Simulation summary

SnSi2 (P3m1) / PBE / V/N: 25.0 Å^3/atom
MoZrCaO6 (P312) / PBEsol / V/N: 13.3 Å^3/atom
Ti2SnSrSe6 (P4/mmm), external pressure of 4.5 GPa / PBE / V/N: 23.6 Å^3/atom
NbTa2TiC4 (P2/m), -1.6% uniaxial deformation along [010] / MACE-MPA-0 (machine-learned potential) / V/N: 10.9 Å^3/atom
pyrite-type tin dioxide (Pa-3) / MACE-MPA-0 (machine-learned potential) / V/N: 11.4 Å^3/atom [measured: SnO2 (P42/mnm): volume 11.92 Å³/atom (diffraction)]
Fe2PdPt3Ni2 (Pmmm) / EAM (force field) / V/N: 12.8 Å^3/atom
RuFe (Cm), -0.5% biaxial strain in the (001) plane / MACE-MPA-0 (machine-learned potential) / V/N: 12.7 Å^3/atom
HfW2NbSe8 (Pmm2) / GFN1-xTB (tight binding) (remark: doubtful: it relaxed to a cell whose proportions differ from the given one's by over 8%) / V/N: 19.9 Å^3/atom
Sc8AlInN10 (P-1) / MACE-MPA-0 (machine-learned potential) / V/N: 11.3 Å^3/atom
NbAs (niobium arsenide) (I4_1md) / r²SCAN / V/N: 17.7 Å^3/atom [measured: volume 17.39 Å³/atom (diffraction)]
In3Al3N2As4 (P3m1), at 1 GPa / PBEsol / V/N: 20.6 Å^3/atom
SnWMnBaO6 (F-43m) / CHGNet 0.3.0 (machine-learned potential) / V/N: 14.0 Å^3/atom
Fe3P2O10 (C2/m), +1% uniaxial deformation along [100] / MACE-MPA-0 (machine-learned potential) / V/N: 12.0 Å^3/atom
Zn2Hg2CdTe5 (Imm2), +2.25% uniaxial deformation along [100] / PBE / V/N: 34.0 Å^3/atom
Al4Cu2NiPt (Pmmm), (001) plane strained biaxially by +2% / r²SCAN / V/N: 13.2 Å^3/atom
Na3As-type sodium phosphide / PBE / V/N: 23.6 Å^3/atom [measured: volume 23.32 Å³/atom (165 K, diffraction)]
YPtBi (F-43m), -0.8% uniaxial strain along [001] / MACE-MPA-0+D3(BJ) (machine-learned potential) / V/N: 24.5 Å^3/atom
Ni2Mn (P-3m1) / PET-OMat-S (machine-learned potential) / V/N: 10.8 Å^3/atom
PtSn3S7Se (R3m), +1% uniaxial deformation along [0001] / PET-OMAD-S (machine-learned potential) / V/N: 22.9 Å^3/atom
ZnLiC12 (P6/mmm), (11-20) plane strained biaxially by -1.6% / MACE-MPA-0 (machine-learned potential) (remark: doubtful: it relaxed to a cell whose proportions differ from the given one's by over 8%) / V/N: 11.7 Å^3/atom
Ge3N4 (germanium nitride) (I-43d) / PET-OMAD-S (machine-learned potential) / V/N: 11.3 Å^3/atom
half-Heusler zirconium nickel tin / MS2 / V/N: 18.7 Å^3/atom [measured: volume 18.91 Å³/atom (diffraction)]
Ba2SrTi3O9 (P4mm) / MACE-MPA-0 (machine-learned potential) / V/N: 13.0 Å^3/atom
Hf3NbN4 (Pm-3m) / r²SCAN / V/N: 11.3 Å^3/atom